DFT results

When LaSe (#225) (at the lattice parameters of LaTe) is calculated with PBE (remark: without LO-TO splitting), the top optical phonon is 118 cm⁻¹. We ran PET-OMat-S (machine-learned potential) on ordered Cs$_{0.5}$Rb$_{0.5}$Fe$_2$As$_2$ (#65) (remark: without LO-TO splitting) and found that its top optical phonon is 295 cm⁻¹. When TiMo$_3$ (#166) is calculated with EAM (force field) (remark: without LO-TO splitting), the top optical phonon is 311 cm⁻¹. We ran MACE-MPA-0 (machine-learned potential) on HfAlN (#157) (remark: without LO-TO splitting) and found that its top optical phonon is 353 cm⁻¹. When Ag3Zn3Ga2 (Pmm2) is calculated with PET-OMat-S (machine-learned potential) (remark: without LO-TO splitting), the top optical phonon is 170 cm⁻¹. We ran PET-OMat-S (machine-learned potential) on a two-dimensional crystal of TiNBr (remark: without LO-TO splitting) and found that its top optical phonon is 606 cm⁻¹. We ran SevenNet-l3i5 (machine-learned potential) on GeHfO4 (F-43m) (remark: without LO-TO splitting) and found that its top optical phonon is 985 cm⁻¹. When GaP (#216) (at the lattice parameters of InP) is calculated with PBEsol (remark: without LO-TO splitting), the top optical phonon is 276 cm⁻¹. Measurements on unstrained GaP (zinc blende, F-43m) find a highest zone-centre phonon of 367.3 cm⁻¹ (300 K, Raman scattering).